{"compound": "SnTi7H2", "space_group": "Fm-3m", "method": "DFT-r2SCAN", "volume [Å³ per atom]": 14.2}
{"compound": "Ni3CeB2", "space_group": "P6/mmm", "method": "DFT-r2SCAN", "volume [Å³ per atom]": 11.4}
{"compound": "SrSiF6", "space_group": "I4/m", "method": "DFT-PBE", "volume [Å³ per atom]": 17.4}
{"compound": "AlCo2Th2", "space_group": "C2/c", "method": "DFT-r2SCAN", "volume [Å³ per atom]": 19.4}
{"compound": "CaAu2Sn2", "space_group": "P4/nmm", "method": "DFT-r2SCAN", "volume [Å³ per atom]": 24.3}
{"compound": "Cu3LiSe3", "space_group": "Pmmn", "method": "r²SCAN+rVV10", "volume [Å³ per atom]": 18.6}
{"compound": "Ir4ZrCa", "space_group": "F-43m", "method": "DFT-PBE", "volume [Å³ per atom]": 17.5}
{"compound": "CaAg2GeS4", "space_group": "Pmn21", "method": "DFT-r2SCAN", "volume [Å³ per atom]": 24.0}
{"compound": "La3Ti2N6", "space_group": "I4/mmm", "method": "DFT-PBE", "volume [Å³ per atom]": 14.7}
{"compound": "MgMnCl6", "space_group": "R-3", "method": "DFT-PBE", "volume [Å³ per atom]": 22.4}
{"compound": "In4Pt2Th5", "space_group": "Pbam", "method": "DFT-r2SCAN", "volume [Å³ per atom]": 26.7}
{"compound": "chalcopyrite AgTlTe2", "method": "DFT-HSE06", "volume [Å³ per atom]": 35.2, "lab value": "AgTlTe2 (I-4m2): volume = 29.23 Å³/atom (diffraction)"}